Simulation summary

We ran r2SCAN on orthorhombic Y3AlO6 (Pnnm, orthorhombic) and found that its bulk modulus is 185 GPa.

We ran r2SCAN on the (131) facet of monoclinic La3As2Te (C2/m, monoclinic) and found that its work function is 2.9 eV.

We ran a Pourbaix diagram (r2SCAN, with tabulated energies of ions and oxides) on Fe5Ni3 (P4/mmm) (pH: 7) and found that its driving force to decompose in water at pH 7 and 1.23 V is 3.27 eV per atom, its share of its atoms other than O and H that dissolve or leave as gas at pH 7 and 1.23 V is 6 % and its volume of the solids with oxygen that it turns into at pH 7 and 1.23 V, over its own is 2.0.

We ran r2SCAN on the (010) facet of orthorhombic silicon monosulfide (SiS) (Cmcm, orthorhombic) and found that its surface energy is 0.0 J/m².

When monoclinic Ba2LaRuO6 (C2/m, monoclinic) is calculated with r2SCAN, the lowest optical vibration at Γ is 41 cm⁻¹.

When triclinic SrCaCu(PO4)2 (P-1, triclinic) is calculated with r2SCAN+U, the largest atomic moment is 0.73 μB, the magnetisation is 0.00 T and the lead of parallel spins over the best other order is -1 meV per magnetic atom.

We ran a fit to the RPA's screening (on r2SCAN's bands) on cubic Sr6HfO8 (Fm-3m, cubic) and found that its inverse range of the screening is 1.36 Å⁻¹.

We ran r2SCAN+rVV10 with the gap of HSE06, with independent particles on Cs2Re2S5 (R-3c) and found that its film's extinction coefficient k at 193 nm is 1.09 and its film's refractive index n at 193 nm is 2.02.

We ran r2SCAN+rVV10, for the best-conducting or the mean polarisation on tetragonal SrY2O2 (I4/mmm, tetragonal) and found that its energy of the lowest plasmon for the best-conducting or the mean polarisation is 2.83 eV.

When monoclinic Li11TiBi5 (Cm, monoclinic) is calculated with r2SCAN, the static permittivity is 19.

When hexagonal Ti6Si2B (P-62m, hexagonal) is calculated with r2SCAN, the shear modulus is 112 GPa and the Young's modulus is 272 GPa.

We ran PBEsol on orthorhombic ZrTiCo (Imma, orthorhombic) and found that its bulk modulus is 152 GPa.